Crystal	Space group	System	Functional	Remark	Result	observed
FeMn7NO17	P1	-	r2SCAN+U	-	V/N 10.6 A^3/atom	-
cotunnite-type calcium fluoride	-	-	DFT-r2SCAN	without LO-TO splitting	ω_max(Γ) 426 cm^-1	CaF2 (fluorite, Fm-3m): highest zone-centre phonon = 323 cm⁻¹ (single crystal, 300 K, Raman spectroscopy)
YCoC	P42/mmc	(101) surface	DFT-r2SCAN	-	work function 2.96 eV	-
Ag2Sc3AsTe4	R-3m	-	r2SCAN+rVV10	-	formation energy -1.04 eV per atom	-
Pd5As2Se8	C2/c	temperature: 600, bands: hse06, doping: 19	r2SCAN's bands fitted to HSE06's (with spin-orbit coupling)	-	E_g used (HSE06+SOC, < 0 for band overlap) 0.70 eV	-
Al3Be2Ir5Mn2Se16	P2/m	(110) facet	DFT-r2SCAN	may be polar	surface formation energy 0.73 J m-2	-
In3PbS8ScTl2	C2/m	-	DFT-r2SCAN	-	calculated bandgap 0.00 eV	-
CsFe4Te4	Cmmm	double counting: fixed, bands: r2scan, kelvin: 600	r2SCAN+DMFT at 600 K with a fixed double counting	-	relative change in ρ at one-tenth of the assumed scattering rate 2 %; electronic contribution to the thermal conductivity of the paramagnetic phase at 600 K (DMFT) 1.6 W/m·K	-
Cd2InSn	P4/mmm	-	DFT-r2SCAN	-	V/N 24.4 A^3/atom	-
Pd4Cu2AgH3	I4mm	-	r2SCAN+rVV10	-	formation energy -0.09 eV per atom	-
As9Si13	C2/m	-	DFT-r2SCAN	-	B_0 19 GPa	-
CLu2Tl	R-3m	-	DFT-r2SCAN	-	G 39 GPa; modulus of elasticity 102 GPa	-
gamma-zinc phosphate	P21/c	temperature: 200	DFT-r2SCAN	-	lattice contribution to the thermal conductivity at 200 K, maximized over direction (Boltzmann equation, r2SCAN functional) 2.39 W/m·K; average lattice thermal conductivity κ_L at 200 K without isotope scattering (Boltzmann transport equation, r2SCAN) 1.86 W/m·K; relative weight of four-phonon processes in the scattering of heat-conducting phonons at 200 K (r2SCAN Boltzmann transport) 18.1 %; phonon mean free path at 50% cumulative lattice thermal conductivity at 200 K (BTE, r2SCAN) 9.8 nm; aa component of the lattice thermal conductivity tensor at 200 K (BTE with r2SCAN force constants) 1.98 W/m·K; r2SCAN lattice thermal conductivity κ_L in the b direction at 200 K from the phonon Boltzmann equation 1.24 W/m·K	-
HgZn2	Cmcm	-	r2SCAN+rVV10	-	calculated density 10.49 g/cc; E_compound − E_competing phases 81 meV atom⁻¹; atomization energy per atom 1.29 eV per atom; density of states at the Fermi level 0.20 per eV per atom	-
B2BaPt2	I4/mmm	(001) facet	DFT (LDA)	-	surface formation energy 1.08 J m-2	-
AlGaGeNi3	P-6m2	-	DFT-PBEsol	-	formation energy -0.44 eV per atom	-
NbV2	Fd-3m	-	r2SCAN+rVV10	-	transport spin polarization (negative if minority spins dominate) 0.00 %; root-mean-square band velocity at E_F 1.72 10⁵ m/s; smallest unscreened plasma frequency for any polarisation direction 3.27 eV; ρλ figure of merit 9.5 10⁻¹⁶ Ω m²; best-axis resistivity scaling figure of merit ρ_0 × λ 9.5 10⁻¹⁶ Ω m²; resistivity times electron mean free path along the axis where the product is largest 9.5 10⁻¹⁶ Ω m²	-
RbBaYWO6	P4/nmm	(001) surface	DFT-r2SCAN	-	surface formation energy 0.91 J m-2	-
Ba3Br2SnTe4	Cmc21	-	DFT-r2SCAN	-	B_0 23 GPa	-
Sr3Ca2Ge	P4132	-	DFT-r2SCAN	-	calculated density 2.65 g/cc; E_compound − E_competing phases 191 meV atom⁻¹; atomization energy per atom 2.42 eV per atom; density of states at the Fermi level 0.56 per eV per atom	-
AsGe3Ni8O16	Pm	(001) facet	DFT-r2SCAN	-	surface formation energy 1.18 J m-2	-
La2N3NbO3Ti	P21	-	DFT-HSE06	-	calculated bandgap 2.22 eV	-
C15 TaV2	-	-	DFT-r2SCAN	-	calculated density 10.50 g/cc; E_compound − E_competing phases 15 meV atom⁻¹; atomization energy per atom 5.89 eV per atom; density of states at the Fermi level 1.72 per eV per atom	-
Y3SiC	Pm-3m	-	DFT-r2SCAN	-	calculated density 4.61 g/cc; E_compound − E_competing phases 56 meV atom⁻¹; atomization energy per atom 5.51 eV per atom; density of states at the Fermi level 0.43 per eV per atom	-